Simulation summary

Q: What does DD-RSH-CAM give for monoclinic C$_{4}$H$_{6}$O (C2/c)?
A: The calculated energy band gap is 8.15 eV.

Q: What does r2SCAN+D3(BJ) give for Ga3AlTeSe3 (P3m1) (at 4 GPa)?
A: The harmonic average of the effective mass of holes over crystal directions is 0.270 m0.

Q: What does mBEEF give for rhombohedral Hf1 Ni1 (R$\bar{3}$m)?
A: The formation energy is -0.19 eV per atom.
In the lab, Hf1 Ni1 (Cmcm) shows a formation enthalpy of -96.7 kJ/mol, or -0.501 eV per atom (by direct synthesis calorimetry).

Task: estimate the r2SCAN result for α-Sr2VO4 (I4/mmm).
Answer: cell volume per atom 13.1 A^3/atom
In the lab, it shows a volume of 13.22 Å³/atom (diffraction).

Q: What does HSE12 give for C16H4F6P2Se2 (P-1)?
A: The calculated energy band gap is 2.34 eV.

Q: What does SevenNet-l3i5 (machine-learned potential) give for tetragonal Ag2 Cu1 Ge1 Se4 (I$\bar{4}$)?
A: The K$_{0}$ is 50 GPa.

Task: estimate the MACE-MPA-0 (machine-learned potential) result for hexagonal As1 C2 Hf4 Sn1 (P$\bar{6}$m2).
Answer: elastic constant C$_{44}$ 112.9 GPa, VRH Poisson's ratio 0.256, longitudinal acoustic velocity (polycrystalline average) 4.963 km s⁻¹, speed of sound (shear waves, polycrystal) 2.843 km s⁻¹ and Θ$_{D}$ (elastic) 368.3 K

Q: What does EV93 give for monoclinic ordered Al$_{0.25}$Ga$_{0.75}$SBr (Cm) (at the lattice parameters of AlGa$_{3}$S$_{4}$I$_{4}$) (remark: doubtful)?
A: The harmonic average of the effective mass of holes over crystal directions is 1.742 m0.

Q: What does HSE06 give for orthorhombic ordered Ta$_{1.5}$Nb$_{0.5}$WRu (Pmm2)?
A: The formation energy is -0.38 eV per atom.

Task: estimate the PBEsol result for orthorhombic ordered AlAs$_{0.5}$Sb$_{0.5}$ (Aem2).
Answer: CBM effective mass 0.29 m0

Task: estimate the PBEsol+DMFT result for tetragonal Mn2 Ni9 Sb1 (P4/mmm).
Answer: maximum PM-phase persistent d-shell moment 3.404 Bohr magnetons and maximum short-time (τ = 0) d-shell moment 3.593 Bohr magnetons

Task: estimate the MVS result for Mo3InO9 (P6mm).
Answer: electronic density of states near the Fermi level (within about 0.4 eV) 0.212 states/eV per atom, DOS spin polarization near E$_{F}$ 59.91 % and largest atomic spin magnetic moment 0.342 Bohr magnetons